| Compound | Symmetry | Theory | Calculated spin-orbit-corrected direct band-gap energy [eV] | expt. |
|---|---|---|---|---|
| tetradymite (Bi2Te2S) | R-3m | r2SCAN+rVV10 | 0.19 | band gap = 0.22 eV (polycrystal, from the Seebeck coefficient against temperature) |